HSE06 run on theta-aluminum oxide finished: lattice parameter a = 11.80 Å, lattice constant b = 2.908 Å, unit-cell edge length c = 5.614 Å, β angle of the conventional unit cell = 104.1 deg; vs experiment: a = 11.86, c = 5.63 Å (powder, X-ray diffraction, on the paper's own axes)
vdW-DF2 run on BeTlCl3 in C2/m, (110) surface, 6.8 Å film (remark: doubtful: it includes the strain energy of another functional's geometry) finished: γ_surf = 0.2 J/m^2
SCAN+rVV10 run on TaFe in Pm-3m, cubic finished: total magnetic moment per atom = 0.5 Bohr magnetons per atom
HSE06 run on Ba4Bi2O in I4mm, tetragonal, (100)-oriented surface, 10.4 Å thick film finished: valence band maximum below the vacuum level = 2.4 eV
GFN1-xTB (tight binding) run on TaW3S5Se3 in P1 finished: electronic DOS in a window of about ±0.4 eV centered on the Fermi energy = 0.386 states/eV per atom
PET-OMat-S+D3(BJ) (machine-learned potential) run on K2Li3I5 in C2/m, Na substituting for Li (4-fold site), 1 in 9 finished: substitution energy = 0.2 eV
PBEsol run on Sc2Cu4Al5Ga in Cmmm finished: longitudinal sound speed in the polycrystalline material = 6.520 km/s, isotropic aggregate V_S = 3.902 km/s, θ_D^el = 517.2 K
OFR2 run on Ba3Y4O9 in R3, rhombohedral, Au_Y center (site 4 of 4), 25% Au doping finished: computed energy gap between occupied and unoccupied states = 0.657 eV
r2SCAN+D4+SOC run on roquesite (copper indium sulfide), Lu_In center, substitution level 1/8 (remark: doubtful: it includes the strain energy of another functional's geometry) finished: substitution energy = -2.8 eV
PBEsol run on Cu6BiSbTe8 in Amm2, orthorhombic (remark: doubtful: the k-mesh, or the interpolation on it, may be too coarse) finished: lattice parameter a = 8.524 Å, lattice constant b = 8.573 Å
BEEF-vdW run on Ca4Ru2CoIrSn8 in Cm, monoclinic (remark: doubtful: it includes the strain energy of another functional's geometry) finished: enthalpy of mixing ΔH_mix from the Amm2 end members Ca2RuIrSn4 and Ca2RuCoSn4 = 0.049 meV/atom
PET-OMat-S (machine-learned potential) run on tetragonal zirconium trialuminide, (100)-oriented surface, 10.0 Å thick film finished: γ_surf = 1.6 J/m^2
WC run on Sc2Pt5Zn in Pbam, orthorhombic, (100)-oriented surface, 11.1 Å thick film finished: workfunction = 3.8 eV
r2SCAN run on ordered Co3Ga2Sn1.5Ge0.5 in C2, monoclinic finished: total magnetic moment per atom = 0.2 Bohr magnetons per atom
PET-MAD-S 1.6 (machine-learned potential) run on V2MoSi in Ama2, orthorhombic finished: formation energy from the elements = -0.5 eV/atom
HSE06 run on W3GeSi5 in I4mm, (110) surface, 6.8 Å film (remark: doubtful: it includes the strain energy of another functional's geometry) finished: γ_surf = 2.5 J/m^2
HSE06 run on Ru2IrCuAl2 in P4/mmm, tetragonal (remark: doubtful: it includes the strain energy of another functional's geometry) finished: formation energy from the elements = -0.5 eV/atom
HISS+SOC run on In4AlP2Sb3 in Imm2, (010) surface, 6.6 Å film finished: computed E_g = 0.5 eV
PBEsol run on Ti4Pd5Zn in P4/mmm, tetragonal, Au_Pd center (site 3 of 3), substitution level 1/20 finished: substitution energy = 0.4 eV
r2SCAN run on Cu2GeSSe2 in Cm, monoclinic, Sb_Ge center, substitution level 1/5 finished: lattice parameter a = 6.727 Å, lattice constant b = 11.56 Å, unit-cell edge length c = 3.975 Å, average bond length at the dopant site (4 nearest neighbors) = 2.655 Å, change in average atomic volume = 1.651 %
HISS run on Ti3Ni2Au3 in P-62m, hexagonal (remark: doubtful: the average over energy may be far from the value at the Fermi level itself, and can even change the other way) finished: electronic DOS in a window of about ±0.4 eV centered on the Fermi energy = 0.436 states/eV per atom
PBEsol run on TiB2 in P-3m1, Mn substituting for Ti, 1 in 18 finished: electronic DOS in a window of about ±0.4 eV centered on the Fermi energy = 0.188 states/eV per atom, spin polarisation in the vicinity of the Fermi level = 13.85 %, M_tot per cell = 2.35 μB, maximum local spin moment = 1.982 μB
PET-OMat-S (machine-learned potential) run on MgSc2In in Pmmm finished: volume per atom = 23 Å³ per atom
PBEsol run on Ca3AuAl3Ge2 in P31m, trigonal, Pb_Al center, substitution level 1/9 finished: substitution energy = 0.8 eV
HSE06 run on TaNb2O6 in P42/mnm, tetragonal, (100)-oriented surface, 9.8 Å thick film finished: computed E_g = 1.4 eV
r2SCAN run on TiFeSi in P-62m (remark: doubtful: the average over energy may be far from the value at the Fermi level itself, and can even change the other way) finished: electronic DOS in a window of about ±0.4 eV centered on the Fermi energy = 0.583 states/eV per atom, spin polarisation in the vicinity of the Fermi level = 16.48 %
r2SCAN run on Mo6MnTe6 in C2/m, monoclinic, neutral Mo_i center, 26 atoms per supercell, pure elements as reference (remark: not the ground state; doubtful: it includes the strain energy of another functional's geometry) finished: ΔE_f = 2.9 eV
MS-B86bl run on L12-ordered AgCu3, (111)-oriented surface, 6.4 Å thick film finished: workfunction = 4.6 eV
LDA run on ordered Ba2SrAl0.5Ga0.5O in I4/mmm, tetragonal finished: volume per atom = 28 Å³ per atom
HSE03 run on PdTeSe in P21/m, monoclinic finished: electronic DOS in a window of about ±0.4 eV centered on the Fermi energy = 0.386 states/eV per atom
HISS run on LaNiO3 in C2/c, monoclinic (remark: doubtful) finished: maximum local spin moment = 1.248 μB
r2SCAN run on MgZn2N2 in P-3m1, trigonal, (10-11)-oriented surface, 10.2 Å thick film finished: E_vac − E_CBM = 3.2 eV